Calculated properties

| crystal | symmetry | system | method | energy above the Pourbaix hull at pH = 7 and E = 0 V [eV per atom] | fraction of atoms, not counting oxygen and hydrogen, that pass into solution or the gas phase at pH 7 and a potential of 0 V [%] | PBR based on oxygen-containing solid products (pH 7, 0 V) |
|---|---|---|---|---|---|---|
| Sc<sub>2</sub>Rh<sub>3</sub>Si<sub>5</sub> | No. 15 | pH: 7 | a Pourbaix diagram (r²SCAN, with tabulated energies of ions and oxides) | 2.29 | 30 | 0.8 |
| V<sub>3</sub>Cu<sub>11</sub>Sb<sub>2</sub> | No. 99 | pH: 7 | a Pourbaix diagram (r²SCAN, with tabulated energies of ions and oxides) | 0.43 | 0.0 | 0.4 |
| PrNi<sub>4</sub>In | No. 216 | pH: 7 | a Pourbaix diagram (r²SCAN, with tabulated energies of ions and oxides) | 0.88 | 17 | 0.7 |
| Zr<sub>3</sub>Cu<sub>4</sub>Si<sub>4</sub> | No. 71 | pH: 7 | a Pourbaix diagram (r²SCAN, with tabulated energies of ions and oxides) | 2.50 | 9 | 1.2 |